{"compound": "TiW", "space_group": "I4/mmm", "method": "DFT (PBEsol)", "room-temperature resistivity [uOhm cm]": 39.2}
{"compound": "delafossite CoPdO2", "system": "[11-20]–[0001] shear strain: +3.6%", "measured": "unstrained CoPdO2 (R-3m): resistivity 3.65 μΩ cm (in the basal plane, 300 K, four top contacts)", "method": "DFT (PBEsol)", "room-temperature resistivity [uOhm cm]": 4.5}
{"compound": "MoTaAs2", "space_group": "Imm2, #44", "system": "under biaxial strain of +1% in the (100) plane", "method": "DFT (r2SCAN)", "room-temperature resistivity [uOhm cm]": 27.7}
{"compound": "Ca2AgAl7", "space_group": "P-4m2", "method": "DFT (r2SCAN)", "room-temperature resistivity [uOhm cm]": 14.5}
{"compound": "Cu4Zr3Ge2", "space_group": "P-62m, #189", "method": "DFT (PBEsol)", "remark": "doubtful", "room-temperature resistivity [uOhm cm]": 80.4}
{"compound": "Al3Cu3NbTa", "space_group": "P4mm, #99", "method": "DFT (PBEsol)", "room-temperature resistivity [uOhm cm]": 35.9}
{"compound": "Cu2NiBa", "space_group": "R-3m, #166", "method": "DFT (r2SCAN)", "room-temperature resistivity [uOhm cm]": 12.5}
{"compound": "La2AsTe", "space_group": "P4/mmm", "method": "DFT (r2SCAN)", "room-temperature resistivity [uOhm cm]": 23.2}
{"compound": "Ir3Ti", "space_group": "P63/mmc, #194", "method": "DFT (PBEsol)", "room-temperature resistivity [uOhm cm]": 36.1}
{"compound": "Zr4HfRu", "space_group": "P4/mmm", "method": "DFT (r2SCAN)", "room-temperature resistivity [uOhm cm]": 40.4}
{"compound": "CuScHf", "space_group": "P4/mmm, #123", "method": "DFT (PBEsol)", "remark": "doubtful", "room-temperature resistivity [uOhm cm]": 151.4}
{"compound": "Sn2Zr", "space_group": "Fddd, #70", "method": "DFT (PBEsol)", "room-temperature resistivity [uOhm cm]": 15.1}
{"compound": "W2NbSi6", "space_group": "Fmmm", "method": "DFT (r2SCAN)", "room-temperature resistivity [uOhm cm]": 17.5}
{"compound": "Si7C", "space_group": "Amm2, #38", "system": "under biaxial strain of -1% in the (010) plane", "method": "DFT (PBEsol)", "remark": "doubtful", "room-temperature resistivity [uOhm cm]": 54.8}
{"compound": "Al3Ni5", "space_group": "Cmmm, #65", "method": "DFT (PBEsol)", "room-temperature resistivity [uOhm cm]": 10.3}
{"compound": "Cu2MgPd3", "space_group": "P-3m1, #164", "method": "DFT (PBEsol)", "room-temperature resistivity [uOhm cm]": 3.3}
{"compound": "ScCa2N3", "space_group": "Immm, #71", "method": "DFT (r2SCAN)", "remark": "doubtful: a missing or small moment may come from starting with too little spin, or none", "room-temperature resistivity [uOhm cm]": 32.5}
{"compound": "RhCu3", "space_group": "P-6m2", "method": "DFT (r2SCAN)", "room-temperature resistivity [uOhm cm]": 8.4}
{"compound": "CuRh2Hf", "space_group": "Fm-3m, #225", "method": "DFT (PBEsol)", "room-temperature resistivity [uOhm cm]": 41.5}
{"compound": "AlCu5Ag2", "space_group": "I4/mmm, #139", "system": "constrained to the Ag2Zn5Al lattice", "method": "DFT (r2SCAN)", "room-temperature resistivity [uOhm cm]": 8.3}
{"compound": "AgPt4Sr", "space_group": "F-43m, #216", "system": "constrained to the CaPt4Ag lattice", "method": "DFT (PBEsol)", "room-temperature resistivity [uOhm cm]": 26.5}
{"compound": "CuMo", "space_group": "Amm2, #38", "method": "DFT (PBEsol)", "room-temperature resistivity [uOhm cm]": 61.0}
{"compound": "Al3CuPt2", "space_group": "P-3m1, #164", "method": "DFT (r2SCAN)", "room-temperature resistivity [uOhm cm]": 12.4}
{"compound": "In2Zn", "space_group": "I4/mcm, #140", "method": "DFT (r2SCAN)", "room-temperature resistivity [uOhm cm]": 12.6}